Simulation summary

1. TmZnIn (P6₃mc): r2SCAN V/N 21.7 Å3/atom
2. CsIn₂F₇ (Cmmm): r2SCAN V/N 15.8 Å3/atom
3. antiperovskite La₃SnN: r²SCAN+rVV10 V/N 26.4 Å3/atom
4. RhPb2 (I4/mcm): r²SCAN+rVV10 V/N 21.8 Å3/atom; vs measured: volume = 21.64 Å³/atom (diffraction)
5. La₂Al₃Ge₄ (Cmce): r2SCAN V/N 20.8 Å3/atom
6. CeC (Fm-3m): r²SCAN+rVV10 V/N 17.3 Å3/atom
7. LaYCu₄ (P6/mmm): r2SCAN V/N 19.4 Å3/atom
8. Y₂MgSe₄ (Fd3̄m): r²SCAN+rVV10 V/N 27.8 Å3/atom
9. BaTa₂V₂O₁₁ (R3̄m): r2SCAN V/N 15.7 Å3/atom
10. CaCoSi (P4/nmm): PBE V/N 18.9 Å3/atom
11. IrGaSn (P4/nmm): r2SCAN V/N 19.2 Å3/atom
12. LiAuF₆ (R3̄): r2SCAN V/N 12.1 Å3/atom
13. LaZrSb (P4/nmm): PBE V/N 28.3 Å3/atom
14. Lu₂Pd (I4/mmm): r2SCAN V/N 23.6 Å3/atom
15. PaCF (P6₃mc): r2SCAN V/N 14.8 Å3/atom
16. Nb4PtSiSb2 (I4/mcm): r2SCAN V/N 17.8 Å3/atom
17. wolframite InTaO₄: r2SCAN V/N 12.1 Å3/atom; vs measured: volume = 11.98 Å³/atom (diffraction)
18. SrO₂ (Immm): r2SCAN V/N 15.2 Å3/atom; vs measured: SrO2 (I4/mmm): volume = 13.76 Å³/atom (diffraction)
19. Ca₂CdAs₂ (Cmc2₁): r2SCAN V/N 25.5 Å3/atom; vs measured: volume = 25.44 Å³/atom (296 K, diffraction)
20. PtBeSi (Pnma): r2SCAN V/N 12.6 Å3/atom
21. Cs7Li2Si2O8 (P-1): PBE V/N 36.8 Å3/atom
22. NaLaS2 (Cmmm): r2SCAN V/N 25.3 Å3/atom
23. Ta3S2 (P2/c): r2SCAN V/N 18.5 Å3/atom; vs measured: Ta3S2 (Aem2): volume = 18.05 Å³/atom (diffraction)
24. Li₂SiO₃ (Cmc2₁): PBEsol V/N 9.8 Å3/atom; vs measured: volume = 9.84 Å³/atom (diffraction)